formula, symmetry, system, lab value, method, remark, result
AgCu2AsSe4, I-42m, on the lattice of AgCu2SbSe4, -, DFT-r2SCAN, -, compression modulus 47 GPa
hexagonal Mg₃N₃P, P6₃/mmc, -, -, r2SCAN-L, -, volume 12.9 Å³ per atom
octahydridosilsesquioxane (H₂O₃Si₂), -, -, -, HSE06+D3, -, photon energy at which the absorption coefficient reaches 10 μm⁻¹ 9.013 eV; reflectivity R(λ = 589 nm) 3.903 %; index of refraction at 589 nm 1.492; extinction coefficient at 589 nm 0.000; index of refraction at 193 nm 1.618; extinction coefficient at 193 nm 0.000
orthorhombic LaLuO₃, Imma, -, "LaLuO3 (Pnma): optical gap 5.6 eV (at an unstated temperature, on a single crystal)", TPSS, -, calculated band gap 3.79 eV
hexagonal Al₃PtTi₂, P6₃/mmc, "(0001) biaxial strain, ε = +3%", -, DFT-PBEsol, -, D(E) averaged from about 0.4 eV below to about 0.4 eV above E_F 0.912 states/eV per atom; near-E_F spin polarization -9.44 %; maximum site-projected spin moment 0.430 μB; strain energy 20.29 meV atom⁻¹; mean biaxial stress (tension positive) 6.551 GPa
trigonal Br₆PbSbTl, P312, -, -, DFT-HSE06, -, volume 39.9 Å³ per atom
trigonal Au₂Pb₂ScY, P3m1, -, -, r2SCAN+rVV10, doubtful: it includes the strain energy of another functional's geometry, heat of formation -0.65 eV per atom
trigonal Ba₃CoNb₂O₉, P3̄m1, applied [0001]–[112̄0] shear of +2.25%, -, DFT-PBEsol, -, average nearest-neighbour interatomic distance 2.144 Å; shortest Nb–neighbor distance in the first coordination shell 1.928 Å; longest Nb bond length in the first coordination shell 2.085 Å
tetragonal Ga₅RuU, P4/mmm, -, -, HSEsol, not the ground state, calculated band gap 0.00 eV
monoclinic C₈HfMo₂TaZr₄, C2/m, "(001) biaxial strain, ε = +1%", -, DFT-PBEsol, -, volume 11.8 Å³ per atom
orthorhombic CdMgTe₄Zn₂, Amm2, -, -, LAK, doubtful: it includes the strain energy of another functional's geometry, heat of formation -0.68 eV per atom
trigonal ordered Rb₀.₅Cs₂.₅As, P3m1, -, -, DFT-r2SCAN, without LO-TO splitting, highest Γ-point phonon frequency 95 1/cm
tetragonal FeIr₄La₂Sn₃, P4̄m2, at the lattice parameters of La₂FeIr₄Ge₃, -, DFT-r2SCAN, -, compression modulus 244 GPa
rhombohedral HgPb₂S₄Zn, R3m, -, -, DFT-HSE06, -, calculated band gap 1.51 eV
tetragonal Al₃NiRu₂, P4/mmm, -, -, DFT-r2SCAN, -, volume 12.8 Å³ per atom
rhombohedral GaMo₃RhV₃, R3, -, -, optB86b-vdW, -, D(E) averaged from about 0.2 eV below to about 0.2 eV above E_F 1.265 states/eV per atom
tetragonal Ga₃Mn₂, P4/m, ferromagnetic (001) sheets with alternating magnetization, -, DFT-PBEsol, -, D(E) averaged from about 0.4 eV below to about 0.4 eV above E_F 0.549 states/eV per atom; maximum site-projected spin moment 2.529 μB; total energy relative to the ferromagnetically initialized calculation -3.77 meV per Mn atom
monoclinic C₄MoW₂Zr, C2/m, -, -, DFT-PBEsol, -, heat of formation -0.18 eV per atom
rhombohedral Co₄FeSi₂, R3̄m, -, -, PET-OMat-S (machine-learned potential), -, heat of formation -0.32 eV per atom
tetragonal Ag₂MnS₄Si, I4̄2m, ↑↑↓ spin order, -, DFT-HSE06, -, net magnetization 0.21 μB/atom
triclinic C₈H₆N₂O₂Te₄, P1̄, at 1.5 gigapascals, -, r2SCAN+D3(BJ), -, D(E) averaged from about 0.4 eV below to about 0.4 eV above E_F 0.069 states/eV per atom
trigonal Se₄Te₂V₃, P3m1, non-spin-polarized, -, rev-vdW-DF2, -, D(E) averaged from about 0.4 eV below to about 0.4 eV above E_F 0.891 states/eV per atom; energy relative to the solution obtained from ferromagnetic initial spins 44.10 meV per V atom
tetragonal Mn₂Mo₃Ni₃Pt₂, P4/mmm, "(110) biaxial strain, ε = +2%", -, BEEF-vdW, -, net magnetization 0.79 μB/atom
1T-Te₂V, -, "(0001) biaxial strain, ε = +1.5%", -, LDA+SOC, -, net magnetization 0.18 μB/atom
Ba4CuAuBi2, P4/mmm, -, -, BEEF-vdW, without LO-TO splitting, highest Γ-point phonon frequency 101 1/cm
rhombohedral FeGeIrMo, R3m, -, -, DFT-PBEsol, -, lattice constant a 4.244 Å; length of lattice vector c 10.40 Å; ρ_calc 12.79 g/cm³; average nearest-neighbour interatomic distance 2.589 Å
Zr3GeP, Cmcm, -, -, rev-vdW-DF2, -, D(E) averaged from about 0.4 eV below to about 0.4 eV above E_F 0.616 states/eV per atom
monoclinic CHfMgNb, P2/m, -, -, DFT-PBEsol, -, volume 16.6 Å³ per atom
CoPt3Ni3, Imm2, -, -, DFT-PBEsol, -, heat of formation -0.04 eV per atom
ScGaB2O6, R-3, -, -, DFT-r2SCAN, -, elastic Debye temperature θ_D 776.9 K
tetragonal Ag₃Se₄V, P4̄2m, -, -, DFT-HSE06, -, calculated band gap 0.96 eV
triclinic C₃H₅NSe₂, P1̄, at the lattice parameters of C₃H₅NS₂, -, r2SCAN+D3(BJ), doubtful, electron effective mass m* 3.09 m₀